DFT results

compound & space group & method & volume per atom [Å^3/atom] & expt. \\
\hline
cubic NaCsS & P2$_1$3 & r²SCAN & 33.9 & NaCsS (P4/nmm): volume = 30.43 Å³/atom (diffraction) \\